DFT results

## SrGeCl6 (R-3m)
SOGGA results
remark: doubtful: it relaxed to a cell whose proportions differ from the given one's by over 8%; without LO-TO splitting
top optical phonon: 306 cm⁻¹

## orthorhombic WMoRu5Ag (Amm2)
PET-MAD-S 1.6 (machine-learned potential) results
remark: without LO-TO splitting
top optical phonon: 249 cm⁻¹

## cubic LiLuNiGe (F-43m)
MACE-MPA-0 (machine-learned potential) results
remark: without LO-TO splitting
top optical phonon: 442 cm⁻¹

## double perovskite Ba2MgUO6, +3% (111) biaxial strain
GGA-PBEsol results
remark: without LO-TO splitting
top optical phonon: 718 cm⁻¹
experiment: unstrained Ba2MgUO6 (Fm-3m): highest zone-centre phonon 753 cm⁻¹ (powder, Raman)

## rock-salt TiN (Fm-3m)
GFN1-xTB (tight binding) results
remark: without LO-TO splitting
top optical phonon: 286 cm⁻¹

## monoclinic Co5Ge2Si3 (P2/m)
MACE-MPA-0 (machine-learned potential) results
remark: without LO-TO splitting
top optical phonon: 394 cm⁻¹

## tetragonal NpS2 (P4/nmm)
MACE-MPA-0 (machine-learned potential) results
remark: without LO-TO splitting
top optical phonon: 306 cm⁻¹

## trigonal CsPtO6I (P312)
GGA-PBEsol results
remark: without LO-TO splitting
top optical phonon: 640 cm⁻¹

## rhombohedral SrPdCl6 (R-3)
GGA-PBEsol results
remark: without LO-TO splitting
top optical phonon: 335 cm⁻¹

## Sr3Ir (P6322)
MACE-MPA-0 (machine-learned potential) results
remark: without LO-TO splitting
top optical phonon: 146 cm⁻¹

## V3Mo3Sb2 (R32)
SevenNet-l3i5 (machine-learned potential) results
remark: without LO-TO splitting
top optical phonon: 228 cm⁻¹

## tetragonal CuGa2AsS2 (I-4m2)
PET-MAD-S 1.6 (machine-learned potential) results
remark: without LO-TO splitting
top optical phonon: 334 cm⁻¹

## orthorhombic SrNiPdInSi (Pma2)
MACE-MPA-0 (machine-learned potential) results
remark: without LO-TO splitting
top optical phonon: 281 cm⁻¹

## orthorhombic Ga6P4SbAs (C222)
GGA-PBEsol results
remark: without LO-TO splitting
top optical phonon: 357 cm⁻¹

## rhombohedral MgHf2C (R3m)
GGA-PBEsol results
remark: without LO-TO splitting
top optical phonon: 611 cm⁻¹

## trigonal H2Hg2O3 (P-3m1)
LDA results
remark: without LO-TO splitting
top optical phonon: 3472 cm⁻¹